When ZnP2 (zinc diphosphide) (#92) is calculated with PET-OMat-S (machine-learned potential), the E_form is -0.2 eV/atom. As measured, it has a formation enthalpy of -101.7 kJ/mol (tetragonal, 298 K).
We ran RPBE on Ge2BiSbTe5 (Cm) (remark: doubtful: the gap is so narrow that the bands may be crossed or inverted) and found that its theoretical lowest direct bandgap is 0.196 eV.
When a two-dimensional crystal of Bi2Sb2Se3Te3 (#8) (3 layers) is calculated with r2SCAN+D3(BJ)-ATM, the theoretical band-gap energy is 0.6 eV.
When Mo2SSe3 (#8) is calculated with optB88-vdW, the mean atomic volume is 21 Å^3/atom.
We ran WC on the (100) surface of NiCo2Si6 (#71) (5.7 Å film) and found that its workfunction is 4.8 eV.
When Al substituting for Sn (site 2 of 2) in Sn2Si3Ge5 (Cm) (1 in 6) is calculated with PBE, the a-axis lattice constant is 7.086 Å, the b is 4.092 Å, the unit cell dimension c is 17.14 Å, the average bond length at the dopant site (4 nearest neighbors) is 2.513 Å and the lattice volume change on a per-atom basis is -1.780 %.
When the (0001) surface of alpha-quartz SiO2 (P3221) (5.5 Å film) is calculated with PBEsol, the VBM depth below vacuum is 8.3 eV. When SiO2 (amorphous) is measured, the ionisation energy is 9.4 eV.
When the (110) surface of full-Heusler SnNi2Mn (4.2 Å film) is calculated with r2SCAN, the net spin moment is 1.3 μB per atom.
We ran revPBE+D3(BJ) on a Br atom occupying a S lattice site (BrS) (site 2 of 2) in alpha-sodium disulfide (#189) (8.33% Br) and found that its theoretical maximum bandgap in the neighbourhood of the Fermi energy is 0.642 eV and its theoretical E_gap (HOMO-LUMO) is 0.000 eV.
When a (10-10) film of InN (about 12 Å thick, with Ga for the outermost In) is calculated with PBEsol, the theoretical lowest direct bandgap is 0.349 eV.
When Ti4N4SO (#8) is calculated with SCAN (remark: doubtful: it includes the strain energy of another functional's geometry), the E_form is -1.8 eV/atom.
We ran PBE0@PBE on TaNO (C2/m) and found that its theoretical lowest direct bandgap is 4.385 eV. In experiments on TaNO (C2/m), the smallest direct gap is 2.59 eV (powder, optical).
When ReLiSrBaO6 (#216) is calculated with PBE, the orientationally averaged electronic relative permittivity ε_r,∞ is 4.778, the long-wavelength index of refraction (isotropic average) is 2.186 and the birefringence Δn (n_e − n_o) is 0.000.
We ran PBE on neutral N at an interstitial site (N_i) in β-tin silicon (32-atom cell, from the pure elements) (remark: doubtful: it includes the strain energy of another functional's geometry) and found that its defect formation enthalpy ΔH_f is 0.4 eV.
When LaYSc2O6 (Pmn21) is calculated with HSEsol, the theoretical band-gap energy is 6.1 eV.
When the (001) surface of ferruccite (NaBF4) (Cmcm) (13.7 Å film) is calculated with r2SCAN, the theoretical lowest direct bandgap is 9.181 eV.
We ran r2SCAN on the (11-20) surface of Ga4AlAs5 (R3m) (6.1 Å film) (remark: doubtful: it includes the strain energy of another functional's geometry) and found that its surface energy σ is 0.8 J m-2.
When the (001) surface of HfTiO4 (hafnium titanate) (#4) (10.2 Å film) is calculated with LDA+U (remark: doubtful: it includes the strain energy of another functional's geometry), the surface energy σ is 3.2 J m-2.
When the (001) surface of MnP-type platinum silicide (12.0 Å film) is calculated with PBEsol (remark: doubtful: it includes the strain energy of another functional's geometry), the surface energy σ is 1.7 J m-2.
We ran PBEsol on GaAl4P3As2 (R3m) and found that its lowest ω_opt(Γ) (< 0 if imaginary) is 55.35 cm-1.
We ran PBEsol on the (100) surface of Pt3W (#139) (3.9 Å film) (remark: doubtful: it includes the strain energy of another functional's geometry) and found that its surface energy σ is 2.6 J m-2.
We ran MACE-MPA-0+D3(BJ) (machine-learned potential) on a neutral S-on-Se antisite defect (SSe) (site 5 of 7) in Mo2W2SSe7 (#8) (24-atom cell, from the pure elements) and found that its defect formation enthalpy ΔH_f is -0.4 eV.
When a neutral Sn vacancy (site 3 of 3) in SnSiC2 (P3m1) (36-atom cell, from the pure elements) is calculated with PBEsol, the defect formation enthalpy ΔH_f is 5.5 eV.
We ran rev-vdW-DF2 on a two-dimensional crystal of MoWO6 (#6) (2 layers) and found that its theoretical lowest direct bandgap is 1.629 eV.